crystal, space group, theory, remark, highest optical phonon frequency at Γ [1/cm], experimental value
Bi2MnTe4, R-3m, optB86b-vdW, without LO-TO splitting, 147, -
BiMnO3, C2/c, LAK, without LO-TO splitting, 575, "highest zone-centre phonon = 637.4 cm⁻¹ (300 K, Raman scattering)"
trigonal PtSe2, P-3m1, HSEsol, without LO-TO splitting, 245, -
vacancy-ordered double perovskite Cs2SnI6, -, PBE+D3, without LO-TO splitting, 155, -
rock-salt CrN, -, LDA, without LO-TO splitting, 322, "CrN (Fm-3m): highest zone-centre phonon = 403 cm⁻¹ (film, 300 K, far-infrared ellipsometry)"
trigonal Cs2HfF6, P-3m1, LAK, without LO-TO splitting, 592, -
monoclinic Na2Ti3O7, P2_1/m, optB86b-vdW, without LO-TO splitting, 886, -
CsCl-type CsI, -, r2SCAN-L, without LO-TO splitting, 58, highest zone-centre phonon = 63.7 cm⁻¹ (give or take 1.7)
tetragonal Ca12Al14O33, I-4, "PET-OMAD, harmonic, on a structure that the potential relaxed and DFT didn't", without LO-TO splitting, 904, -
T′-Nd2CuO4, I4/mmm, LAK, without LO-TO splitting, 502, "highest zone-centre phonon = 511 cm⁻¹ (tetragonal T' structure, single crystal, infrared reflectivity)"
pyrope garnet Mg3Al2Si3O12, -, MS2, without LO-TO splitting, 1061, -
tetragonal ZnF2, -, revPBE+D3, without LO-TO splitting, 492, "highest zone-centre phonon = 522 cm⁻¹ (rutile, single crystal, B2g, Raman)"
zinc-blende CuI, -, BEEF-vdW, without LO-TO splitting, 107, "highest zone-centre phonon = 133.3 cm⁻¹ (zinc blende (gamma), single crystal, 10 K, first-order Raman scattering)"
calcite-type FeBO3, -, rev-vdW-DF2, without LO-TO splitting, 1157, -
zinc-blende GaN, F-43m, optB86b-vdW, without LO-TO splitting, 529, highest zone-centre phonon = 552 cm⁻¹
sulvanite Cu3VS4, -, "r2SCAN, harmonic", without LO-TO splitting, 452, -